{"compound": "Ge5Si3C6", "space_group": "Cm", "method": "r2SCAN meta-GGA", "length of lattice vector a [Å]": 23.69, "lattice constant b [Å]": 3.258, "unit-cell edge length c [Å]": 4.741}
{"compound": "La3ZrSb5", "space_group": "P63/mcm", "expt.": "a = 9.583 Å (295 K, powder X-ray diffraction)", "method": "r2SCAN meta-GGA", "remark": "doubtful: the cell may not be fully relaxed", "length of lattice vector a [Å]": 9.725, "unit-cell edge length c [Å]": 6.358}
{"compound": "BaHfS3", "space_group": "Cmmm", "system": "Bi substituting for Hf, 1 in 6", "method": "r2SCAN meta-GGA", "length of lattice vector a [Å]": 7.047, "lattice constant b [Å]": 14.79, "unit-cell edge length c [Å]": 4.974, "doped-site bond distance d_avg, averaged over the 6 nearest neighbours [Å]": 2.736, "ΔV_atom/V_atom [%]": 3.543}
{"compound": "LiZn2GaO4", "space_group": "I-42m", "system": "point defect Cu_{Zn}, on 1 of 8 sublattice sites", "method": "r2SCAN meta-GGA", "length of lattice vector a [Å]": 4.483, "unit-cell edge length c [Å]": 8.947, "doped-site bond distance d_avg, averaged over the 4 nearest neighbours [Å]": 1.973, "ΔV_atom/V_atom [%]": -0.265}
{"compound": "Cu6Zn5Al", "space_group": "C2/m", "method": "r2SCAN meta-GGA", "length of lattice vector a [Å]": 4.154, "lattice constant b [Å]": 12.48, "unit-cell edge length c [Å]": 5.789}
{"compound": "Sc4RuPd3", "space_group": "P4/mmm", "system": "point defect Ni_{Ru}, on 1 of 4 sublattice sites", "method": "r2SCAN meta-GGA", "length of lattice vector a [Å]": 3.228, "unit-cell edge length c [Å]": 13.36, "doped-site bond distance d_avg, averaged over the 8 nearest neighbours [Å]": 2.760, "ΔV_atom/V_atom [%]": -0.168}
{"compound": "YCu2BiO2Se2", "space_group": "P4mm", "system": "point defect Zr_{Y}, on 1 of 4 sublattice sites", "method": "r2SCAN meta-GGA", "length of lattice vector a [Å]": 3.882, "unit-cell edge length c [Å]": 8.847, "doped-site bond distance d_avg, averaged over the 4 nearest neighbours [Å]": 2.133, "ΔV_atom/V_atom [%]": -0.804}
{"compound": "FeCoSi", "space_group": "Pnma", "system": "point defect Ir_{Co}, 12.5% Ir doping", "method": "GGA-PBEsol", "length of lattice vector a [Å]": 4.835, "lattice constant b [Å]": 3.730, "unit-cell edge length c [Å]": 7.089, "doped-site bond distance d_avg, averaged over the 13 nearest neighbours [Å]": 2.572, "ΔV_atom/V_atom [%]": 1.696}
{"compound": "ScIrGa2", "space_group": "P21/m", "method": "r2SCAN meta-GGA", "length of lattice vector a [Å]": 4.203, "unit-cell edge length c [Å]": 5.251}
{"compound": "Hf3ZrSe4Te4", "space_group": "P3m1", "system": "point defect P_{Te} (site 2 of 4), on 1 of 12 sublattice sites", "method": "r2SCAN+D3(BJ)", "length of lattice vector a [Å]": 3.834, "unit-cell edge length c [Å]": 26.06, "doped-site bond distance d_avg, averaged over the 3 nearest neighbours [Å]": 2.522, "ΔV_atom/V_atom [%]": -0.913}
{"compound": "LaMn12", "space_group": "I4/mmm", "method": "GGA-PBEsol", "remark": "doubtful", "length of lattice vector a [Å]": 8.320, "unit-cell edge length c [Å]": 4.522}
{"compound": "YNiP", "space_group": "P63/mmc", "system": "point defect Fe_{Ni}, on 1 of 12 sublattice sites", "method": "r2SCAN meta-GGA", "length of lattice vector a [Å]": 3.869, "unit-cell edge length c [Å]": 15.68, "doped-site bond distance d_avg, averaged over the 3 nearest neighbours [Å]": 2.250, "ΔV_atom/V_atom [%]": 0.548}
{"compound": "Nb2In", "space_group": "I4/mmm", "system": "Cr substituting for Nb, 1 in 18", "method": "r2SCAN meta-GGA", "length of lattice vector a [Å]": 3.475, "unit-cell edge length c [Å]": 9.497, "doped-site bond distance d_avg, averaged over the 14 nearest neighbours [Å]": 3.081, "ΔV_atom/V_atom [%]": -1.126}
{"compound": "Ca2Au3InGa4", "space_group": "P-4m2", "system": "point defect Cd_{Ga} (site 1 of 3), 12.5% Cd doping", "method": "r2SCAN meta-GGA", "length of lattice vector a [Å]": 4.286, "unit-cell edge length c [Å]": 11.48, "doped-site bond distance d_avg, averaged over the 4 nearest neighbours [Å]": 2.761, "ΔV_atom/V_atom [%]": 1.820}
{"compound": "WSTe", "system": "two-dimensional structure", "method": "r2SCAN meta-GGA", "length of lattice vector a [Å]": 3.369, "lattice constant b [Å]": 5.797, "vertical distance between the top and bottom atoms [Å]": 3.679}
{"compound": "rock-salt gallium(III) nitride", "space_group": "Fm-3m", "system": "point defect Ca_{Ga}, on 1 of 16 sublattice sites", "method": "r2SCAN meta-GGA", "length of lattice vector a [Å]": 4.261, "doped-site bond distance d_avg, averaged over the 6 nearest neighbours [Å]": 2.284, "ΔV_atom/V_atom [%]": 3.154}